Simulation summary

Task: estimate the DFT (LDA) result for VGa (Cmcm) (+1.5% biaxial strain in the (001) plane).
Answer: calculated E_gap 0.0 eV
When unstrained VGa (phase not stated) is measured, the band gap is 0 eV (a metal, no gap).

Q: What does PET-OMat-S+D3(BJ) (machine-learned potential) give for orthorhombic SbNS2Cl6 (Immm) (under an applied pressure of 1 GPa) (remark: without LO-TO splitting)?
A: The highest-frequency Γ mode without LO–TO splitting is 1501 cm⁻¹.

Task: estimate the DFT (r2SCAN) result for tetragonal RbLi2BN2 (I4/mmm).
Answer: atomic volume 12 Å³/atom

Task: estimate the r2SCAN+D4 result for monoclinic Mg4ZnSSeTe3 (Cm).
Answer: calculated smallest valence-to-conduction band gap at the same k-point 2.150 eV

Task: estimate the PBEsol+D3(BJ)+SOC result for monoclinic PoTeSe4 (P2/m) (remark: doubtful: it includes the strain energy of another functional's geometry).
Answer: heat of formation 0.0 eV per atom

Task: estimate the rVV10 result for triclinic SO2 (P1) (under an applied pressure of 2 GPa).
Answer: atomic volume 15 Å³/atom
In experiments on SO2 (Aea2) at ambient pressure, the volume is 18.45 Å³/atom (143 K, diffraction).

Q: What does r2SCAN0 give for rhombohedral Rb2K2BeAsP (R3m) (uniaxially strained by -1% along [11-20])?
A: The calculated smallest valence-to-conduction band gap at the same k-point is 2.426 eV.

Q: What does DFT-PBEsol give for tetragonal Ga2SSe2 (I41md)?
A: The Debye characteristic temperature from elastic data is 184.9 K.